Computed values

DFT-PBEsol gives PbVN2F2 (Pm, #6) an average nearest-neighbor distance at the 6-coordinate Pb site of 2.378 angstrom. PET-OMat-S (machine-learned potential) predicts that AlNb2AsS4 (P-3m1) (remark: without LO-TO splitting) has a highest-frequency Γ mode without LO–TO splitting of 429 1/cm. DFT-r2SCAN gives Cs2MoNaF6 (Fm-3m) (+2.4% biaxial strain in the (111) plane) a mean atomic volume of 17.8 Å3/atom. DFT-HSE06 gives Pb2SnS3 (P-3m1, #164) a calculated electronic band gap of 0.52 eV. DFT (LDA) predicts that PbTiO3 (Amm2, #38) has a mean atomic volume of 12.0 Å3/atom. As measured, PbTiO3 (P4mm) has a volume of 12.62 Å³/atom (298 K, diffraction). DFT-PBE predicts that In (I4/mmm, #139) has a volumetric mass density of 6.930 g/cc and an average distance from each atom to its closest neighbor of 3.355 angstrom. Measurements on In (I4/mmm) find a density of 7.3 g/cm³ (face-centred tetragonal, 293.2 K). DFT-PBE gives CdZn5O6 (Cm, #8) a shortest O–X distance (X in the first shell) of 1.971 angstrom and a distance from O to its farthest first-shell neighbor of 2.197 angstrom. DFT-PBE gives ordered Hf0.5Zr0.5O2 (Pc, #7) (+0.8% [010] uniaxial strain) a harmonic mean of the directional hole effective masses of 1.971 m₀, an E_strained − E_unstrained of 0.498 meV per atom and a uniaxial normal stress (compression negative) of 2.099 GPa. optB88-vdW gives BaHfS3 (P3m1, #156) a formation energy per atom of -1.85 eV/atom. DFT-PBEsol predicts that LaAlH6 (R-3m, #166) ((0001) plane strained biaxially by +0.5%) has a calculated electronic band gap of 2.31 eV. PET-OMat-S+D3(BJ) (machine-learned potential) gives ordered BaHf0.5Ti0.5O3 (P4/mmm, #123) (external pressure of 1.5 GPa) a mean atomic volume of 13.6 Å3/atom. DFT-PBE predicts that Si2As2O (Cmc21) (on the lattice of Si2P2O) has a conduction-band effective mass of 0.31 m₀. PET-OMat-S (machine-learned potential) predicts that Mg5Co9P7 (P-6, #174) has a stiffness matrix element C44 of 72.26 GPa, a Hill-averaged Poisson ratio of 0.311, a longitudinal sound velocity v_l (polycrystalline) of 6.579 km/s, a transverse sound velocity v_t of the polycrystalline aggregate of 3.445 km/s and an elastic Debye temperature θ_D of 493.4 K. r2SCAN+D3(BJ) gives B2NP (Pmm2, #25) a calculated electronic band gap of 0.61 eV. DFT-PBE gives ordered Mg1.5Cd1.5MnO4 (Pmm2, #25) (remark: not the ground state) an electronic density of states near the Fermi level (within about 0.4 eV) of 0.082 states/eV per atom, a spin polarization ratio near the Fermi energy of 56.20 % and a maximum spin magnetic moment on a single atom of 4.431 μB. DFT-PBE gives ordered ScIn0.5Al0.5O3 (R3, #146) (lattice parameters set to Sc2GaAlO6 values) an average distance from each atom to its closest neighbor of 1.954 angstrom and an average nearest-neighbor distance at the 6-coordinate In site of 2.172 angstrom. DFT (LDA) predicts that Sn2GePb2 (Imm2, #44) has a formation energy per atom of 0.19 eV/atom. PBE+D3(BJ) predicts that HfZrF8 (P2) has a mean atomic volume of 12.6 Å3/atom. DFT (LDA) predicts that ordered Mg0.5Zn0.5Te (P3m1, #156) has a mean atomic volume of 30.3 Å3/atom. DFT-PBEsol predicts that MgAgCu (Imma, #74) (+1% [010] uniaxial strain) has a mean atomic volume of 16.4 Å3/atom. GFN1-xTB (tight binding) gives ordered Ga1.5Al0.5O3 (R3, #146) ((0001) plane strained biaxially by -0.8%) an E_strained − E_unstrained of 1.276 meV per atom and an average in-plane stress (tensile positive) of -2.495 GPa. DFT-PBEsol predicts that ordered Hf0.25Ti0.75O2 (C2/m, #12) ((100) plane strained biaxially by +1.5%) has a calculated direct band gap of 1.945 eV. DFT-PBE predicts that ZnTiBi2 (P3m1, #156) ((0001) plane strained biaxially by +1.2%) has a mean atomic volume of 30.9 Å3/atom. GW (G₀W₀@PBEsol) gives AlB3N4 (P-6m2, #187) (external pressure of 4 GPa) a calculated electronic band gap of 3.74 eV.